First-principles data

GeSiN2O (P21), (100) surface, 9.7 Å film / PBE0@PBE / calculated E$_{g}$^dir 5.142 eV
AlGaNP(11$\bar{2}$0) surface (P3m1, No. 156), film thickness 5.3 Å / HSE06 / calculated E$_{g}$^dir 2.235 eV
GaInSSe (P3m1, No. 156), free-standing 2D crystal, 3-layer stack / HSE06@PBE / calculated E$_{g}$^dir 1.637 eV
ordered Ge$_{0.5}$Si$_{0.5}$O$_{2}$(1 1 0) surface (C222$_{1}$, No. 20), film thickness 5.1 Å / optB88-vdW / calculated E$_{g}$^dir 4.238 eV
ordered Sn$_{0.5}$Ge$_{0.5}$Se$_{2}$ (C2/m, No. 12), free-standing 2D crystal, 2-layer stack / HSEsol / calculated E$_{g}$^dir 0.841 eV
LiCuHBr (R3m), (11-20) surface, 5.6 Å film / GGA-PBE / calculated E$_{g}$^dir 2.427 eV
Al5P2As3 (Cm) / HSE03 / calculated E$_{g}$^dir 2.361 eV
β-Si$_{3}$N$_{4}$ (P6$_{3}$/m, No. 176) / HSE06@PBE / calculated E$_{g}$^dir 6.038 eV [observed: Si3N4 (c (cubic), Fd-3m): band gap 4.8 eV]
BeSnS$_{2}$ (Cm, No. 8), free-standing 2D crystal, 2-layer stack / HSE06@PBE / calculated E$_{g}$^dir 3.220 eV
cinnabar HgTe (P3$_{1}$21, No. 152) / GGA-PBE / calculated E$_{g}$^dir 0.716 eV [observed: HgTe (F-43m): band gap 0.0 eV (300 K)]
GaInS$_{3}$(11$\bar{2}$0) surface (R3c, No. 161), film thickness 9.5 Å / r²SCAN / calculated E$_{g}$^dir 1.502 eV [observed: bulk GaInS3 (P61): band gap 2.73 eV (imaging spectroscopic ellipsometry)]
Ga2AlAs3 (P3m1), (11-20) surface, 8.1 Å film / HSE06@PBE / calculated E$_{g}$^dir 1.942 eV
WMoO6 (Pmc21), sheet, 2 layers / HSE06@PBE / calculated E$_{g}$^dir 3.197 eV
Si$_{3}$As$_{3}$N(0001) surface (P6$_{3}$/m, No. 176), film thickness 5.7 Å / PBEsol+D3(BJ) / calculated E$_{g}$^dir 1.045 eV
Bi$_{2}$Te$_{3}$ (R$\bar{3}$m, No. 166) / LDA / calculated E$_{g}$^dir 0.153 eV [observed: smallest direct gap 0.18 eV]
Sb$_{2}$Se$_{3}$ (Pnma, No. 62), free-standing 2D crystal, 1-layer-thick film / r²SCAN / calculated E$_{g}$^dir 1.083 eV [observed: bulk Sb2Se3 (Pnma): smallest direct gap 1.22 eV]
PdLi$_{2}$H$_{4}$(1 0 1) surface (I4/mmm, No. 139), film thickness 11.0 Å / HSE06 / calculated E$_{g}$^dir 3.159 eV
Al$_{3}$PAs$_{2}$(11$\bar{2}$0) surface (P3m1, No. 156), film thickness 8.0 Å / PBE0@PBE / calculated E$_{g}$^dir 2.786 eV
Tl$_{3}$AsSe$_{3}$ (R3m, No. 160) / HSE06@PBE / calculated E$_{g}$^dir 0.718 eV [observed: band gap 1.3 eV]
SnGeSTe (R3m) / GGA-PBEsol / calculated E$_{g}$^dir 0.183 eV
rock-salt RbBr / LDA (VWN) / calculated E$_{g}$^dir 3.966 eV [observed: band gap 7.4 eV (rocksalt)]
ZnCdSeTe (R3m, No. 160) / PBE+D4 (remark: doubtful: the gap is so narrow that the bands may be crossed or inverted) / calculated E$_{g}$^dir 0.061 eV
alpha-quartz SiO$_{2}$(0001) surface, film thickness 5.5 Å / GGA-PBE / calculated E$_{g}$^dir 3.510 eV [observed: bulk SiO2 (P42/mnm): optical gap 8.75 eV (single crystal, 290 K, optical absorption threshold)]
BN (P$\bar{6}$m2, No. 187), free-standing 2D crystal, 5-layer stack / PBE0@PBE / calculated E$_{g}$^dir 6.581 eV [observed: BN (hexagonal (layered), P63/mmc): smallest direct gap 6.42 eV (film, 300 K, photocurrent excitation spectroscopy)]